According to PBE+U, CsRb2MnF5 in P4/mbm has a volume of 22.0 Å3/atom.

According to WC, wurtzite CdTe (at 1 GPa) has a volume of 33.7 Å3/atom. As measured, CdTe (F-43m) at ambient pressure has a volume of 34.01 Å³/atom (diffraction).

At the DFT (PBE) level, Cd1 S2 Te2 Zn3 in #115 shows a volume of 25.9 Å3/atom.

At the GFN1-xTB (tight binding) level, 2H-WSSe shows a volume of 17.8 Å3/atom.

According to PET-OMat-S+D3(BJ) (machine-learned potential), S5 Se2 Zn7 in #160 has a volume of 20.3 Å3/atom.

At the SevenNet-l3i5 (machine-learned potential) level, Sc2InAl2N5 in Immm (at 3 GPa) shows a volume of 10.7 Å3/atom.

At the DFT (r2SCAN) level, cubic YSn3 shows a volume of 25.9 Å3/atom.

At the DFT (PBE) level, In3 O6 Sc1 in #146 (+1.6% biaxial strain in the (0001) plane) shows a volume of 13.1 Å3/atom.